Simulation summary

compound  space group  case  measured  theory  remark  ⟨m<sub>h</sub>*⟩ (HSE06) [m₀]
bismuth rhodium sulfide BiRhS  P2<sub>1</sub>3  -  -  HSE06 with spin-orbit coupling where it matters, averaged at 300 K, over all directions  -  0.38
ordered ZnTe<sub>0.875</sub>S<sub>0.125</sub>  F-43m  -  -  HSE06 with spin-orbit coupling where it matters, averaged at 300 K, over all directions  -  0.47
sulvanite copper niobium sulfide  P-43m  -  -  HSE06 with spin-orbit coupling where it matters, averaged at 300 K, over all directions  -  0.95
thallium praseodymium telluride TlPrTe<sub>2</sub>  R-3m  -  -  HSE06 with spin-orbit coupling where it matters, averaged at 300 K, over all directions  without spin-orbit coupling  0.21
In7GaAs8  F-43m  -  -  HSE06 with spin-orbit coupling where it matters, averaged at 300 K, over all directions  -  0.46
MgGa<sub>2</sub>SiN<sub>4</sub>  I-42m  -  -  HSE06 with spin-orbit coupling where it matters, averaged at 300 K, over all directions  -  1.17
AgCuZnSnTe<sub>4</sub>  I-4  -  -  HSE06 with spin-orbit coupling where it matters, averaged at 300 K, over all directions  -  0.41
CdAl<sub>4</sub>As<sub>4</sub>S  R3m  -  -  HSE06 with spin-orbit coupling where it matters, averaged at 300 K, over all directions  -  0.59
CdIn<sub>4</sub>As<sub>4</sub>Se  R3m  -  -  HSE06 with spin-orbit coupling where it matters, averaged at 300 K, over all directions  -  0.30
bismuth copper oxyselenide (BiCuOSe)  P4/nmm  -  hole mass = 0.8 m_e (polycrystal, 298 K, density-of-states, undoped, single parabolic band analysis with acoustic phonon scattering, Seebeck and carrier concentration)  HSE06 with spin-orbit coupling where it matters, averaged at 300 K, over all directions  -  0.76
CdSiN<sub>2</sub>  Pna2<sub>1</sub>  -  -  HSE06 with spin-orbit coupling where it matters, averaged at 300 K, over all directions  -  1.07
magnesium mercury cadmium selenide MgHg<sub>2</sub>CdSe<sub>4</sub>  I-42m  -  -  HSE06 with spin-orbit coupling where it matters, averaged at 300 K, over all directions  -  0.78
gallium aluminum bismuth phosphide Ga<sub>12</sub>Al<sub>3</sub>BiP<sub>16</sub>  I-43m  carriers: holes  -  HSE06 with spin-orbit coupling where it matters, averaged at 300 K, over all directions  -  1.30
RuPS  P2<sub>1</sub>/c  -  -  HSE06 with spin-orbit coupling where it matters, averaged at 300 K, over all directions  -  0.83
ZnGaPS  Pmm2  -  -  HSE06 with spin-orbit coupling where it matters, averaged at 300 K, over all directions  -  0.38
silver cadmium tin telluride Ag<sub>2</sub>CdSnTe<sub>4</sub>  I-4  carriers: holes  -  HSE06 with spin-orbit coupling where it matters, averaged at 300 K, over all directions  -  0.49
ordered GeTe<sub>0.75</sub>Se<sub>0.25</sub>  P2/c  -  -  HSE06 with spin-orbit coupling where it matters, averaged at 300 K, over all directions  -  0.10
gold scandium sulfide AuScS<sub>2</sub>  R-3m  -  -  HSE06 with spin-orbit coupling where it matters, averaged at 300 K, over all directions  -  0.47
Cu<sub>2</sub>CdGeTe<sub>2</sub>S<sub>2</sub>  C2  -  -  HSE06 with spin-orbit coupling where it matters, averaged at 300 K, over all directions  -  0.44
thallium gallium telluride (TlGaTe<sub>2</sub>)  I4/mcm  -  hole mass = 0.73 m_e (Hall effect analysis)  HSE06 with spin-orbit coupling where it matters, averaged at 300 K, over all directions  -  0.46
erbium copper antimonide Er<sub>3</sub>Cu<sub>3</sub>Sb<sub>4</sub>  I-43d  -  -  HSE06 with spin-orbit coupling where it matters, averaged at 300 K, over all directions  without spin-orbit coupling  0.74
chalcopyrite magnesium germanium arsenide  -  -  -  HSE06 with spin-orbit coupling where it matters, averaged at 300 K, over all directions  -  0.33
stannite Cu<sub>2</sub>HgSiTe<sub>4</sub>  I-42m  -  -  HSE06 with spin-orbit coupling where it matters, averaged at 300 K, over all directions  -  0.40
CuPt-ordered Ga<sub>0.5</sub>Al<sub>0.5</sub>As  -  -  -  HSE06 with spin-orbit coupling where it matters, averaged at 300 K, over all directions  -  0.47